LDA gives GeSSe (P3m1) a C44 of 11.63 GPa. Measurements on BaH2 (Pnma) find a volume of 18.54 Å³/atom (diffraction). MACE-MPA-0+D3(BJ) (machine-learned potential) predicts that BaH2 (P42/mnm) has an average volume per atom of 24 Å³/atom. PBEsol gives Co2Rh (I4/mcm) (on the lattice of Co2Cu) a net magnetization of 1.2 Bohr magnetons per atom. PET-OMat-S (machine-learned potential) predicts that Mo2NbCN2 (P-6m2) (under biaxial strain of -0.5% in the (11-20) plane) has an average volume per atom of 10 Å³/atom.